DFT results

r2SCAN+rVV10 run on CaHI (space group P4/nmm) finished: B/G = 1.42, vl = 3.47 km s⁻¹, transverse wave speed cT = 2.09 km s⁻¹, mean acoustic wave velocity = 2.31 km s⁻¹, ΘD = 240 K, theoretical minimum κL = 0.52 W m-1 K-1
r2SCAN+U shifted to the HSE06 gap run on monoclinic ZnV₂O₄ (space group Cm, monoclinic) finished: 589 nm refractive index for polarization 56° off the c-axis = 2.17, index of refraction at 589 nm along a principal axis tilted 22° from a = 2.24, refractive index along the b axis at 589 nm = 2.30
DFT-HSE06 run on K2Ni2USe4 (space group P-1) finished: theoretical minimum direct energy gap = 1.73 eV
DFT-r2SCAN run on monoclinic RbYbP₄O₁₂ (space group P2₁/c, monoclinic) finished: mean atomic volume = 13.2 Å^3/atom; vs experiment: volume 13.08 Å³/atom (296 K, diffraction)